Task: estimate the r2SCAN+rVV10 result for MgSb5 (C2/m, #12).
Answer: cell volume per atom 29.6 Å³/atom

Q: What does DFT-r2SCAN give for Pt3Cr3Te4 (Cmmm)?
A: The cell volume per atom is 23.6 Å³/atom.

Task: estimate the DFT-r2SCAN result for fcc gallium (NSP calculation).
Answer: cell volume per atom 17.8 Å³/atom
Measurements on Ga (Cmcm) find a volume of 18.63 Å³/atom (220 K, diffraction).

Q: What does r2SCAN+rVV10 give for As3Cr3La (C2/c, #15)?
A: The cell volume per atom is 19.0 Å³/atom.

Task: estimate the DFT-PBEsol result for Fe8Nb3Zr (P3m1, #156).
Answer: cell volume per atom 12.7 Å³/atom

Task: estimate the r2SCAN+U result for MgMnO2 (I-42d).
Answer: cell volume per atom 12.5 Å³/atom

Q: What does r2SCAN+U give for CuFeO6Ru2 (C2/m, #12)?
A: The cell volume per atom is 11.0 Å³/atom.

Task: estimate the r2SCAN+rVV10 result for HfMoSnTe6 (P1, #1).
Answer: cell volume per atom 30.2 Å³/atom